Computed values

Ca2 La1 Na1 O12 Ti4 in No. 111, -0.8% biaxial strain in the (100) plane by DFT (PBE) -> mean electron mass 0.68 m_e
Hf2 N4 Nb1 Ti1 in No. 47, +2% biaxial strain in the (100) plane, other dimensions held by DFT (PBEsol) -> mean distance to the nearest neighbour 2.208 Å, shortest distance from N to its first shell of neighbours 2.174 Å, longest distance from N to its first shell of neighbours 2.278 Å
Tl3VSe4 in I-43m by PET-OMat-S (machine-learned potential) -> volume 31.0 Å³/atom
Pb1 Se4 Sn1 Zn1 in No. 82, +2% uniaxial strain along [001], other dimensions held by DFT (PBEsol) -> calculated band gap 0.57 eV
Pb1 Sn4 Te5 in No. 139, +3% biaxial strain in the (100) plane by DFT (PBEsol) -> energy relative to the unstrained cell 15.21 meV/atom, mean in-plane stress, positive in tension 2.443 GPa
fluorite PrO2 in Fm-3m, at 4 GPa by DFT-LDA -> density of states within about 0.2 eV of the Fermi level 2.691 states/eV per atom, mean Fermi velocity 0.417 10⁵ m/s, spin polarisation near the Fermi level 100 %, largest spin moment on one atom 1.121 μB; vs lab value: PrO2 (Fm-3m) at ambient pressure: ordered moment 0.6 μB (for Pr, low temperature, approximate value)
Ga1 In1 Se1 Te1 in No. 160, +3% biaxial strain in the (0001) plane, other dimensions held by PBE+D3(BJ) -> energy relative to the unstrained cell 13.18 meV/atom, mean in-plane stress, positive in tension 2.293 GPa
In3SbS3 in R3c by r2SCAN+D4 (remark: doubtful: it includes the strain energy of another functional's geometry) -> energy of formation -0.54 eV/atom
3C-SiC by HSE06 hybrid DFT -> calculated band gap 2.27 eV; vs lab value: band gap 2.2 eV (3C, bulk)
ordered Sn0.25Ge0.625Si0.125 in No. 156 by r2SCAN meta-GGA -> volume 25.4 Å³/atom
Mo2 Ni1 Si4 Ti1 in No. 6, -2% uniaxial strain along [100] by rev-vdW-DF2 -> density of states within about 0.2 eV of the Fermi level 0.488 states/eV per atom
Al2 In1 N4 Y1 in No. 6 by DFT (PBE) -> mean electron mass 0.21 m_e
La3 N3 O4 Ti2 in No. 71, on the lattice of La3Sn2N3O4 by HSE03 -> calculated band gap 1.48 eV
σ-Ni2P2O7, -1% biaxial strain in the (001) plane by DFT (PBEsol) (remark: not the ground state) -> net moment 0.36 μB/atom
Al1 B2 In1 P4 in No. 38 by DFT (PBE) -> hole mass (harmonic mean over directions) 0.279 m_e
Co2 Fe3 Pt1 in No. 10, +1.5% biaxial strain in the (001) plane by DFT (PBE) -> lattice constant a 2.628 Å, lattice constant b 3.890 Å, lattice constant c 7.466 Å, density 10.57 g/cm³, mean distance to the nearest neighbour 2.455 Å, shortest distance from Pt to its first shell of neighbours 2.603 Å
WMoO6 in Pmm2, +3% uniaxial strain along [100], other dimensions held by DFT (PBE) -> mean distance to the nearest neighbour 1.828 Å, shortest distance from W to its first shell of neighbours 1.747 Å, longest distance from W to its first shell of neighbours 1.956 Å
O2 Ta1 in No. 88 by DFT (PBE) -> lattice constant a 9.737 Å, lattice constant c 6.015 Å, density 9.921 g/cm³, mean distance to the nearest neighbour 1.982 Å, shortest distance from Ta to another atom 1.964 Å; vs lab value: O2 Ta1 (tetragonal, rutile-related): density 10.4 g/cm³
O2 Sn1 in No. 180 by DFT-LDA -> calculated band gap 1.77 eV; vs lab value: O2 Sn1 (P42/mnm): band gap 3.6 eV (300 K, optical)
Ag1 Al3 Cu3 Pt5 in No. 10, -3% biaxial strain in the (100) plane by DFT (PBEsol) -> longest distance from Ag to its first shell of neighbours 2.855 Å, strain normal to the (100) plane 3.138 %
Y4AlGaN6 in Cm, on the lattice of In4AlGaN6 by r2SCAN meta-GGA -> mean electron mass 0.34 m_e
Pb1 S4 Si1 in No. 82 by DFT (PBEsol) -> lowest optical phonon at the zone centre (negative if imaginary) 74.03 cm⁻¹
O6 Sn1 Sr2 Zr1 in No. 127 by SevenNet-l3i5 (machine-learned potential) -> highest zone-centre vibration of the computed cell 779.7 cm⁻¹, energy relative to the I4/m order 8.842 meV/atom
La1 Ru1 Si1 in No. 129, -4.5% biaxial strain in the (001) plane by DFT (PBEsol) -> strain normal to the (001) plane 5.058 %